| Compound | Symmetry | Case | observed | Theory | Bulk modulus [GPa] |
|---|---|---|---|---|---|
| alpha-quartz silicon(IV) oxide | - | - | bulk modulus = 38.3 GPa (single crystal, Hill average of measured single-crystal constants) | Vashishta (force field) | 38 |
| AuAl | No. 166 | - | - | DFT (LDA) | 130 |
| Al₅PAs₄ | No. 160 | - | - | GFN1-xTB (tight binding) | 68 |
| L21 ScPd₂In | - | - | - | DFT-PBE | 119 |
| MgBe₂As₂ | No. 164 | constrained to the MgBe₂P₂ lattice | - | DFT (LDA) | 128 |
| Ti₂Si₃C₅ | No. 160 | - | - | SevenNet-l3i5+D3(BJ) (machine-learned potential) | 163 |
| GaP (gallium monophosphide) | No. 194 | - | GaP (cubic, F-43m): bulk modulus = 89 GPa | DFT-PBE | 85 |
| Sc₂InGaO₆ | No. 1 | P1 chemical order, 57% hetero-pairs | - | SevenNet-0 (machine-learned potential) | 118 |
| CsNaF₂ | No. 166 | - | - | DFT-PBEsol | 32 |
| CuAlCr₂Te₆ | No. 146 | - | - | MACE-MPA-0 (machine-learned potential) | 37 |
| TaAl | No. 123 | - | - | DFT-r2SCAN | 166 |
| GeSn | No. 225 | - | - | DFT-PBEsol | 66 |